Simulation summary

Crystal & Space group & System & Method & Remark & Result & measured \\
\hline
hafnium(IV) sulfide & I4/m & - & r2SCAN & doubtful & lattice thermal conductivity κ_⊥ (normal to c) at room temperature 2.647 W m⁻¹ K⁻¹ & - \\
NiAs-type BaO & P63/mmc & - & PBEsol & - & lattice thermal conductivity κ_⊥ (normal to c) at room temperature 3.935 W m⁻¹ K⁻¹ & BaO (Fm-3m): thermal conductivity 2.3 W/(m K) (300 K) \\
CdI2-type stannic selenide & - & - & rVV10 & - & lattice thermal conductivity κ_⊥ (normal to c) at room temperature 5.245 W m⁻¹ K⁻¹ & thermal conductivity 6.9 W/(m K) (single crystal, in the basal plane, 300 K, laser flash) \\
SnGa2HgAs4 & I-42m & - & r2SCAN & doubtful & lattice thermal conductivity κ_⊥ (normal to c) at room temperature 5.446 W m⁻¹ K⁻¹ & - \\
delafossite silver indium oxide & R-3m & - & r2SCAN & doubtful & lattice thermal conductivity κ_⊥ (normal to c) at room temperature 19.05 W m⁻¹ K⁻¹; c-axis component of the lattice thermal conductivity tensor at room temperature 26.57 W m⁻¹ K⁻¹ & - \\
GaAgGeO4 & I-4 & - & PBEsol & doubtful: two programs disagree under PBEsol & lattice thermal conductivity κ_⊥ (normal to c) at room temperature 1.935 W m⁻¹ K⁻¹ & - \\
HgCd2Mg3Te6 & P3m1 & - & r2SCAN & doubtful: two programs disagree under PBEsol & lattice thermal conductivity κ_⊥ (normal to c) at room temperature 3.244 W m⁻¹ K⁻¹ & - \\
SnHfO4 & P-421m & - & r2SCAN & doubtful: two programs disagree under PBEsol & lattice thermal conductivity κ_⊥ (normal to c) at room temperature 19.01 W m⁻¹ K⁻¹; Tr(κ_L)/3 at room temperature with zero isotopic mass variance 21.57 W m⁻¹ K⁻¹ & - \\
r-boron nitride & R3m & - & rev-vdW-DF2 & doubtful: two programs disagree under rev-vdW-DF2 & lattice thermal conductivity κ_⊥ (normal to c) at room temperature 358.0 W m⁻¹ K⁻¹; c-axis component of the lattice thermal conductivity tensor at room temperature 7.516 W m⁻¹ K⁻¹ & BN (hexagonal (α-BN), P63/mmc): thermal conductivity 2.9 W/(m K) (along c); BN (hexagonal): thermal conductivity 3.9 W/(cm K) (polycrystal, in the basal plane, 298 K, compression-annealed pyrolytic, 2.18 g/cm3, 2 deg mosaic spread, steady-state heat flow) \\
plumbous oxide & I4/m & - & r2SCAN & doubtful: two programs disagree under PBEsol & lattice thermal conductivity κ_⊥ (normal to c) at room temperature 0.594 W m⁻¹ K⁻¹ & PbO (phase not stated): thermal conductivity 2.77 W/(m K) (ceramic, 311 K, bulk density 7.98 g/cm3, not fully dense) \\
PbLiP & P4/nmm & - & PBEsol & doubtful & lattice thermal conductivity κ_⊥ (normal to c) at room temperature 1.526 W m⁻¹ K⁻¹ & - \\
Föppl-structure dilithium peroxide & - & -0.8% biaxial strain in the (0001) plane & r2SCAN & - & lattice thermal conductivity κ_⊥ (normal to c) at room temperature 9.245 W m⁻¹ K⁻¹ & - \\
Hg2ZnSeTe2 & P3m1 & - & PBEsol & doubtful: two programs disagree under PBEsol & lattice thermal conductivity κ_⊥ (normal to c) at room temperature 1.554 W m⁻¹ K⁻¹ & - \\
SnGeO4 & I-4m2 & - & PBEsol & doubtful & lattice thermal conductivity κ_⊥ (normal to c) at room temperature 11.27 W m⁻¹ K⁻¹; c-axis component of the lattice thermal conductivity tensor at room temperature 9.632 W m⁻¹ K⁻¹ & - \\
CdPb4Se2Te3 & R3m & - & PBEsol & doubtful & lattice thermal conductivity κ_⊥ (normal to c) at room temperature 0.978 W m⁻¹ K⁻¹; c-axis component of the lattice thermal conductivity tensor at room temperature 0.988 W m⁻¹ K⁻¹ & - \\
AlTlCu2S4 & I-42m & - & PBEsol & doubtful: two programs disagree under PBEsol & lattice thermal conductivity κ_⊥ (normal to c) at room temperature 6.995 W m⁻¹ K⁻¹ & - \\